* Zn3H2Cl4 in Fdd2: r2SCAN meta-GGA formation energy per atom -0.87 eV atom⁻¹
* Cs2ThTeO6 in P-3m1: r2SCAN meta-GGA total magnetic moment per atom 0.00 μ_B/atom
* RbLaF4 in Pnma: r2SCAN meta-GGA cell volume per atom 16.8 A^3/atom [measured: volume 16.84 Å³/atom (295 K, diffraction)]
* CsVTe3 in P6_3/mmc: DFT (PBE) crystallographic density D_x 5.18 g cm⁻³, E_hull (compound itself excluded from the hull) 26 meV atom⁻¹, cohesive energy 3.19 eV atom⁻¹, D(E_F) 1.04 per eV per atom
* LaYCu6S8 in Cm: HSE06 hybrid DFT calculated energy band gap 0.35 eV
* Sr2InTaO6 in I4/m: r2SCAN meta-GGA electronic part of the relative permittivity at the r²SCAN level 4.11
* GdMgTl in P63/mmc: DFT (PBE) maximum magnetic moment on an individual atom 7.14 Bohr magnetons, J_s 1.09 T, absolute spin polarisation at the Fermi level 42 %, energy gain of the FM state over the most stable alternative spin configuration 1 meV per magnetic atom
* LiTiTe2 in P-3m1: r2SCAN+D4 maximum magnetic moment on an individual atom 0.93 Bohr magnetons, J_s 0.12 T, absolute spin polarisation at the Fermi level 100 %, energy gain of the FM state over the most stable alternative spin configuration 2 meV per magnetic atom
* NaWMoO6 in P4mm: r2SCAN meta-GGA formation energy per atom -2.24 eV atom⁻¹
* BaCuGa3N4 in Cm: DD-r2SCANH with spin-orbit coupling calculated energy band gap 1.32 eV
* Li3ScO3 in Pm-3m: r2SCAN+rVV10 total magnetic moment per atom 0.00 μ_B/atom
* Si7B6O23 in Ima2, compare: mixture: RPBE GGA-RPBE atomic volume 25.63 A^3/atom, formation energy computed using the RPBE functional -2.473 eV atom⁻¹